Computed values

V-Mo-Cr-Ni compound VMoCrNi9 [R3m] by DFT (PBE) => length of lattice vector a 5.041 Å, unit-cell parameter c 18.69 Å
MoSe2, sheet, +1% biaxial strain in its plane by GFN1-xTB (tight binding) => energy relative to the unstrained structure 1.912 meV atom⁻¹, mean normal membrane stress (tension positive) 0.923 N/m
ZrVSe4 (zirconium vanadium selenide) [P4/mmm] by PET-OMat-S (machine-learned potential) => ΔH_f -0.67 eV atom⁻¹
beta-tin Ge [I4_1/amd] by DFT (PBE) => ρ 6.256 g/cm³, mean nearest-neighbour distance 2.693 Å, length of lattice vector a 5.192 Å, unit-cell parameter c 2.861 Å, Ge-site bond length averaged over the 6 nearest neighbours 2.749 Å [measured: Ge (Fd-3m): density = 5.33 g/cm³ (300 K)]
ZrPtS4 (zirconium platinum sulfide) [P2/m] by PBE+D3(BJ) => length of lattice vector a 5.625 Å, cell length b 3.608 Å, unit-cell parameter c 5.825 Å, ρ 5.829 g/cm³, mean nearest-neighbour distance 2.449 Å, angle β between the conventional lattice vectors a and c 92.92 °
ε-TiH2 by DFT (PBEsol) => atomic volume 7.0 Å3/atom [measured: volume = 7.25 Å³/atom (diffraction)]
Al4C2Ge [R3m], at 3 GPa by DFT (PBE) => ρ 3.407 g/cm³, mean nearest-neighbour distance 2.118 Å, (V − V_0)/V_0 -3.038 %
cubic Ag2O [Pn-3m] by DFT (PBEsol) => C11 89.38 GPa, C12 87.21 GPa, C44 -2.11 GPa
WTaO4 (tungsten tantalum oxide) [I-4m2], optimized at 12 GPa from an initial I-4m2 cell by DFT (PBEsol) => near-Fermi-level density of states (DOS, window half-width ≈ 0.2 eV) 0.206 states/eV per atom
LaTaO4 (lanthanum tantalum oxide) [P-4m2] by SevenNet-0 (machine-learned potential) => atomic volume 12.5 Å3/atom [measured: LaTaO4 (Cmc21): volume = 13.72 Å³/atom (diffraction)]
orthorhombic NbKO3, uniaxially strained by -2% along [100] by PET-OMAD-S+D3(BJ) (machine-learned potential) => energy relative to the unstrained structure 5.096 meV atom⁻¹, uniaxial stress σ (positive in tension) -6.174 GPa
Ge5SiN8 [I-4] by DFT (PBEsol) (remark: doubtful) => hole effective mass m_h* harmonically averaged over directions 1.433 m0